Computed values

DFT-HSE06 predicts that B2 cadmium telluride has a computed energy band gap of 0.0 eV. When CdTe (phase not stated) is measured, the band gap is 1.5 eV (rounded value). DD-r²SCANH predicts that monoclinic AsOF (Cc) (under biaxial strain of +3% in the (100) plane) has a computed energy band gap of 7.6 eV. rev-vdW-DF2 gives monoclinic SnHfSe2Te2 (Pm) (under biaxial strain of -3% in the (001) plane) a computed energy band gap of 0.0 eV. BEEF-vdW predicts that rhombohedral Pb7S3SeTe3 (R3m) has a computed energy band gap of 0.5 eV. rVV10 predicts that monoclinic BaGe3Te4 (Pm) has a computed energy band gap of 0.7 eV. DFT-HSE06 predicts that cesium titanium(IV) iodide double perovskite has a computed energy band gap of 1.9 eV. Measurements on Cs2TiI6 (Fm-3m) find an optical gap of 1.02 eV (powder, indirect optical onset). DFT-r2SCAN gives tetragonal BiSO (I4/mmm) a computed energy band gap of 0.6 eV. DFT-HSE06 predicts that monoclinic CdI3 (C2) (under biaxial strain of +2.4% in the (100) plane) has a computed energy band gap of 2.8 eV. r²SCAN+D3(BJ)+SOC gives Na2UF8 (I4/mmm) (+3.6% biaxial strain in the (001) plane, other dimensions held) a computed energy band gap of 3.1 eV. HSE06@PBE predicts that orthorhombic silicon diselenide (under biaxial strain of -1.5% in the (001) plane) has a computed energy band gap of 2.5 eV. In the lab, unstrained SiSe2 (phase not stated) shows a band gap of 2.4 eV. r²SCAN+D3(BJ) predicts that hexagonal zinc telluride (P6_3mc) (initial structure: P63mc, variant 2) has a computed energy band gap of 1.8 eV. In experiments on ZnTe (F-43m), the band gap is 2.26 eV (298 K). GW (G₀W₀@PBEsol) gives monoclinic Cd3S2Te (Cm) (under biaxial strain of +3% in the (001) plane) a computed energy band gap of 1.0 eV. r²SCAN+D3(BJ) gives 1T-titanium ditelluride (P-3m1) (under uniaxial strain of +0.5% in the [11-20] direction) a computed energy band gap of 0.0 eV. In the lab, unstrained TiTe2 (P-3m1) shows a band gap of 0 eV (metallic, no gap). GW (G₀W₀@HSE06) predicts that BaSrSnO4 (Cmc21) has a computed energy band gap of 5.2 eV. DFT-HSE06 predicts that monoclinic SnPb7S6Se2 (P2/m) (under biaxial strain of +3% in the (100) plane) has a computed energy band gap of 0.5 eV. LAK gives tetragonal Al6CuCoPt4 (I4/mmm) (under biaxial strain of +1% in the (001) plane) a computed energy band gap of 0.0 eV.